{"compound": "AlB3N4", "space_group": "No. 187", "method": "LDA", "calculated minimum direct energy gap [eV]": 2.219}
{"compound": "CsSnIBr2 perovskite", "space_group": "No. 123", "method": "r²SCAN", "calculated minimum direct energy gap [eV]": 0.471, "experiment": "CsSnIBr2 (alloy, Pm-3m): band gap = 1.65 eV (optical absorption onset)"}
{"compound": "TaNO", "space_group": "No. 12", "method": "HSE06@PBE", "calculated minimum direct energy gap [eV]": 3.794, "experiment": "smallest direct gap = 2.59 eV (powder, optical)"}
{"compound": "W3MoSe4Te4", "space_group": "Pmm2", "system": "-1.5% biaxial strain in the (010) plane", "method": "mBJ", "calculated minimum direct energy gap [eV]": 0.906}
{"compound": "Cs4As3Cl3", "space_group": "No. 8", "method": "HSE06@PBE", "calculated minimum direct energy gap [eV]": 1.026}
{"compound": "Rb2Ca2AsSb", "space_group": "No. 99", "system": "biaxially strained by +1.5% in the (001) plane", "method": "PBEsol+D3(BJ)", "calculated minimum direct energy gap [eV]": 1.663}
{"compound": "CdMgSn2O6", "space_group": "No. 146", "system": "ε_biax = +2.4% in the (11-20) plane, all other strains zero", "method": "HSE06", "calculated minimum direct energy gap [eV]": 2.970}
{"compound": "chalcopyrite AgGaS2", "method": "LDA", "calculated minimum direct energy gap [eV]": 0.827, "experiment": "band gap = 2.73 eV (direct)"}
{"compound": "K3TaNb2O9", "space_group": "No. 123", "method": "PBE", "calculated minimum direct energy gap [eV]": 1.964}
{"compound": "Sn3S5Se", "space_group": "No. 156", "system": "biaxially strained by -1.5% in the (0001) plane", "method": "PBE+D3(BJ)", "calculated minimum direct energy gap [eV]": 1.215}
{"compound": "GeSnS2Se2", "system": "nanosheet", "method": "HSE06", "calculated minimum direct energy gap [eV]": 1.107}
{"compound": "KBiHfTiO6", "space_group": "No. 216", "method": "HSE03", "calculated minimum direct energy gap [eV]": 2.307}
{"compound": "InGa3AlAs5", "space_group": "No. 160", "method": "r²SCAN+rVV10", "calculated minimum direct energy gap [eV]": 0.413}
{"compound": "Li2PdO2", "space_group": "Immm", "system": "-2.25% uniaxial strain along [010], other dimensions held", "method": "PBE0@PBE", "calculated minimum direct energy gap [eV]": 4.455}
{"compound": "Ga2AlN3", "space_group": "No. 36", "system": "biaxially strained by -1.6% in the (001) plane", "method": "GLLB-SC", "calculated minimum direct energy gap [eV]": 4.324, "experiment": "Ga2AlN3 (alloy, P63mc): band gap = 4.09 eV (film, photoluminescence peak)"}
{"compound": "ordered PbS0.5Se0.5", "system": "nanosheet", "method": "HSE06", "calculated minimum direct energy gap [eV]": 1.810}